Calculated properties

Within hybrid DFT (HSE06), Li2Ge2O5 [Ccc2] is found to have a volume of 12.6 Å³ per atom. Within vdW-DF-cx, Nb3Se2 [I4/mmm, tetragonal] is found to have a volume of 19.1 Å³ per atom. VMn2B4 [Immm] was studied in DFT (r2SCAN), where its volume equals 8.2 Å³ per atom. Within DFT (r2SCAN), Ag3Te2 [C2/m, monoclinic] is found to have a volume of 26.0 Å³ per atom. Within optB86b-vdW, Sn5Se6 [C2/m, monoclinic] is found to have a volume of 27.5 Å³ per atom. Within vdW-DF-cx, Ge5Te6 [R-3m, rhombohedral] is found to have a volume of 26.6 Å³ per atom. SrSn3S4 [Pm, monoclinic] was studied in hybrid DFT (HSE06), where its volume equals 25.4 Å³ per atom. Within DFT (r2SCAN), InSn4Te5 [I4/m] is found to have a volume of 31.9 Å³ per atom. Mg3PtAl3Ge2 [P-62m, hexagonal] was studied in DFT (PBEsol), where its volume equals 17.4 Å³ per atom. Within DFT (r2SCAN), Cd2SnGeP4 [I-4] is found to have a volume of 23.9 Å³ per atom. TlHoTe2 [R-3m] was studied in DFT (r2SCAN), where its volume equals 34.5 Å³ per atom. Within DFT (r2SCAN), CuGaI4 [I-4] is found to have a volume of 37.9 Å³ per atom. Experiment gives it a volume of 35.91 Å³/atom (diffraction). Zr4C3 [C2/m, monoclinic] was studied in DFT (r2SCAN), where its volume equals 14.9 Å³ per atom. Within DFT (r2SCAN), AgCu2SbS4 [I-42m, tetragonal] is found to have a volume of 20.8 Å³ per atom. Within DFT (r2SCAN), Zr6N [P-31m, trigonal] is found to have a volume of 20.7 Å³ per atom. Mg3In2S6 [C2/m] was studied in hybrid DFT (HSE06), where its volume equals 20.1 Å³ per atom. CdP4 (cadmium tetraphosphide) [P41212, tetragonal] was studied in r2SCAN+rVV10, where its volume equals 20.4 Å³ per atom. As measured, CdP4 (P21/c) has a volume of 20.67 Å³/atom (diffraction). Within r2SCAN+rVV10, fluorite cadmium difluoride [Fm-3m, cubic] is found to have a volume of 12.9 Å³ per atom. Experimentally, CdF2 (Fm-3m) has a volume of 13.03 Å³/atom (diffraction). Within hybrid DFT (HSE06), Cu2CdSiS4 [I-42m, tetragonal] is found to have a volume of 19.4 Å³ per atom. Experimentally, Cu2CdSiS4 (Pmn21) has a volume of 19.24 Å³/atom (diffraction). Cs2K [I4/mmm] was studied in r2SCAN+rVV10, where its volume equals 102.7 Å³ per atom. Sc2C [P-3m1] was studied in DFT (PBEsol), where its volume equals 17.6 Å³ per atom. Within DFT (r2SCAN), SiBrCl2 [C2/m] is found to have a volume of 33.4 Å³ per atom. Within HSEsol, Cs3MnF7 [P4/mbm, tetragonal] is found to have a volume of 19.3 Å³ per atom. Experiment gives Cs3MnF7 (P4/mbm) a volume of 19.84 Å³/atom (diffraction). ScZr4N [C2/c, monoclinic] was studied in DFT (r2SCAN), where its volume equals 20.3 Å³ per atom. Within r2SCAN+rVV10, AgIn3As2Te2 [P-4m2, tetragonal] is found to have a volume of 30.7 Å³ per atom. Fe3Ni4H [I4/mmm, tetragonal] was studied in DFT (r2SCAN), where its volume equals 9.9 Å³ per atom. Gd2SnI2 [P-3m1, trigonal] was studied in r2SCAN+rVV10, where its volume equals 36.0 Å³ per atom. Within DFT (r2SCAN), Ti3In2N [P4132, cubic] is found to have a volume of 15.4 Å³ per atom. Within optB86b-vdW, InTe [P63/mmc] is found to have a volume of 36.1 Å³ per atom. Experimentally, InTe (Fm-3m) has a volume of 29.22 Å³/atom (diffraction). Tl3Pb [P63/mmc] was studied in DFT (r2SCAN), where its volume equals 30.5 Å³ per atom. Sr2Cu2ZrS5 [C2/m, monoclinic] was studied in r2SCAN+rVV10, where its volume equals 20.4 Å³ per atom. Sr2SnS4 [Pnma] was studied in hybrid DFT (HSE06), where its volume equals 30.7 Å³ per atom. When Sr2SnS4 (Ama2) is measured, the volume is 26.61 Å³/atom (diffraction).